Computed values

| crystal | symmetry | system | method | remark | result | observed |
|---|---|---|---|---|---|---|
| wurtzite copper(I) chloride | #186 | -1% [11-20] uniaxial strain | DFT-PBE | - | average volume per atom 20 Å3/atom | unstrained CuCl (P63mc): volume = 21.25 Å³/atom (diffraction) |
| Mo1 N4 Nb2 Ti1 | #156 | +1% (11-20) biaxial strain | DFT-r2SCAN | - | average volume per atom 11 Å3/atom | - |
| Be1 S2 Se1 Zn2 | #156 | - | MACE-MPA-0 (machine-learned potential) | - | average volume per atom 19 Å3/atom | - |
| Al1 Ga1 O6 Sc2 | #8 | - | MACE-MPA-0 (machine-learned potential) | - | formation enthalpy -3.1 eV/atom | - |
| Cd7Sn | P4/mmm | - | PW91 | doubtful: it includes the strain energy of another functional's geometry | formation enthalpy 0.0 eV/atom | - |
| Al4 As7 Ga3 | #160 | R3m-type order, 29% pairs of dissimilar atoms | DFT (LDA) | doubtful: it includes the strain energy of another functional's geometry | formation enthalpy -0.4 eV/atom | - |
| iridium ditelluride (IrTe$_{2}$) | #164 | +1.5% (11-20) biaxial strain | rev-vdW-DF2 | - | average volume per atom 26 Å3/atom | unstrained IrTe2 (C2): volume = 23.77 Å³/atom (100 K, diffraction) |
| Zr2N2S | P63/mmc | +2.25% shear strain between [1-100] and [11-20] | DFT-r2SCAN | - | theoretical band gap 0.9 eV | Zr2N2S (P63/mmc): optical gap = 2.9 eV (film, nanostructure, 99 nm, ellipsometry) |
| hexagonal zinc telluride | #186 | - | DFT-PBE | - | theoretical E$_{g}$^dir 1.357 eV | ZnTe (P63mc): band gap = 2.3 eV (nanostructure, micro-photoluminescence of single nanowires at room temperature) |
| FeCo9 | P-6m2 | - | PET-OMat-S (machine-learned potential) | - | formation enthalpy 0.0 eV/atom | - |
| calcium nitride hydride (Ca$_{2}$NH) | #164 | - | PW91 | - | average volume per atom 16 Å3/atom | Ca2NH (Fd-3m): volume = 16.28 Å³/atom (293 K, diffraction) |
| O6 Ru1 Sr2 Zr1 | #123 | - | SevenNet-0 (machine-learned potential) | - | lowest optical phonon frequency at Γ (imaginary shown as negative) -145.2 1/cm | - |